Computed values

HLE17 gives trigonal Ba2MnO3 (P-3m1) (at 8 GPa) a total magnetic moment per atom of 0.83 Bohr magnetons per atom.

PBEsol gives ZnTiO3 (I4/mcm) a computed E_g (direct) of 1.532 eV. Experiment gives ZnTiO3 (R-3) a band gap of 3.1 eV.

LDA predicts that epsilon-dititanium nitride (P42/mnm) has an average volume per atom of 11.7 Å³/atom. In the lab, Ti2N (P42/mnm) shows a volume of 12.37 Å³/atom (diffraction).

WC predicts that trigonal PtCu5In4 (P3m1) has a computed bandgap of 0.00 eV.